monoclinic CsY16Ni14Bi14Te4 [No. 6] by r2SCAN+rVV10 -> flatness of the Wulff polyhedron 4.93, Wulff area ratio A_{hkl}/A_total for the dominant form 73 %, average surface energy of the equilibrium crystal shape 0.48 J/m², E_f of a 5 nm nanoparticle -0.724 eV/atom
Bi2HgS4 [C2/m] by r2SCAN+rVV10 -> density 6.20 g/cm³, energy relative to the most stable decomposition products 52 meV/atom, energy of cohesion 2.94 eV/atom [experimental value: Bi2HgS4 (grumiplucite, C2/m): density 7 g/cm³ (calculated from X-ray cell)]
monoclinic Pr5Ga3 [No. 8] by DFT-r2SCAN -> formation enthalpy -0.51 eV/atom
orthorhombic CaLuYO4 [No. 62] by PBEsol, at the ground state's structure -> estimated E_C − E_5d(Ce³⁺) 0.19 eV
orthorhombic ZrGe [No. 63] by DFT-r2SCAN -> volume 18.8 A^3/atom
Sr2MgCdAs2Te [R3m] by r2SCAN+rVV10 -> magnetic moment per atom 0.00 μB/atom
rhombohedral Li6CuAl2 [No. 166], (11-20)-oriented surface by DFT-r2SCAN -> specific surface energy 0.76 J/m²
triclinic ZnSc5Nb6O24 [No. 2] by DFT-r2SCAN -> formation enthalpy -3.14 eV/atom
tetragonal SeO2 [No. 87] by G0W0 with spin-orbit coupling -> calculated VBM–CBM gap 6.46 eV
triclinic GdPd15PSe31 [No. 1] by r2SCAN+rVV10 (remark: the magnetic order is undecided) -> largest atomic magnetic moment 7.00 Bohr magnetons, J_s 0.08 T, E(lowest non-FM order) − E(FM) 0.0 meV per magnetic atom
monoclinic ordered Mg0.8Zn0.2O [No. 12] by a hybrid's calculation of manganese's light (HSE06 ΔSCF on r2SCAN+U's structure, scaled to measurement) -> Mn²⁺ emission energy 1.66 eV
trigonal Cd3I5 [No. 164] by DD-RSH-CAM with spin-orbit coupling -> calculated DD-RSH-CAM minimum direct gap minus fundamental gap 0.25 eV
hexagonal TiNb10VB24 [No. 187] by DFT-r2SCAN -> formation enthalpy -0.78 eV/atom
rhombohedral Tl3AsSe3 [No. 160] by G0W0 from r2SCAN (with r2SCAN's spin-orbit coupling added) -> calculated direct bandgap E_g,dir (G0W0 with SOC) 1.25 eV, lowest direct bandgap relative to the fundamental bandgap (one-shot GW with spin-orbit interaction) 0.00 eV
trigonal Ta2Bi2N [No. 164] by DFT-r2SCAN -> G 17 GPa, Young's modulus of elasticity 45 GPa
orthorhombic TaW2Co2NiB3 [No. 62], (001)-oriented surface, spin-restricted by DFT-r2SCAN -> WF 4.64 eV
hexagonal ordered In0.5Al0.5Te [No. 186] by DFT-HSE06 -> formation enthalpy -0.47 eV/atom
Li4CdGe2Te3S4 [C2] by r2SCAN+rVV10 -> magnetic moment per atom 0.00 μB/atom
α-B2O3 by DFT-r2SCAN -> K_0 51 GPa [experimental value: B2O3 (amorphous): bulk modulus 13 GPa (adiabatic)]
orthorhombic MnSn3O8 [No. 47] by r2SCAN+rVV10 -> volume 11.3 A^3/atom
rhombohedral BSe [No. 160] by r2SCAN+D4 -> magnetic moment per atom 0.00 μB/atom
orthorhombic LuAlTe3 [No. 58] by HSE06+D3 -> calculated VBM–CBM gap 1.47 eV
cubic NiP2, temperature: 1600 by PET-MAD -> max(α_a, α_b, α_c) − min(α_a, α_b, α_c) for 300–1600 K (MD, universal ML potential) 0.0 ppm/°C
wurtzite-stannite Cu2CdGeS4 [No. 31], (110)-oriented surface by DFT-r2SCAN -> specific surface energy 0.33 J/m²